* barium stannate (BaSnO3) (space group P63/mmc, no. 194): PBE mean atomic volume 17.0 Å^3/atom [measured: BaSnO3 (Pm-3m): volume = 13.87 Å³/atom (diffraction)]
* CaZrAg2Pb2 (space group P-62m): r2SCAN mean atomic volume 23.8 Å^3/atom
* HfZrCl8 (space group P2, no. 3), +2% biaxial strain in the (100) plane: PBE+D3(BJ) mean atomic volume 28.1 Å^3/atom
* HfSi4C5 (space group P3m1, no. 156): PBEsol mean atomic volume 11.3 Å^3/atom
* ScInAlN3 (space group Imm2, no. 44): SevenNet-l3i5+D3(BJ) (machine-learned potential) mean atomic volume 10.8 Å^3/atom
* HfMoN2 (space group P-3m1, no. 164): SevenNet-l3i5 (machine-learned potential) mean atomic volume 11.2 Å^3/atom
* TiSn2GeO8 (space group Cmm2, no. 35): PBE mean atomic volume 11.4 Å^3/atom
* B11 ZrAg (space group P4/nmm, no. 129): PBE mean atomic volume 20.3 Å^3/atom [measured: volume = 19.85 Å³/atom (diffraction)]
* W4S5Se3 (space group Pm), Pm order with 25% unlike pairs: PBE+D3(BJ) mean atomic volume 18.3 Å^3/atom
* Fe4CoMnNi2 (space group P4/mmm, no. 123): MACE-MPA-0 (machine-learned potential) mean atomic volume 11.5 Å^3/atom
* B2NP (space group R-3m): BLYP mean atomic volume 8.2 Å^3/atom
* K2TiMoO6 (space group P4/mmm, no. 123), at 10 GPa: PET-OMat-S (machine-learned potential) mean atomic volume 11.7 Å^3/atom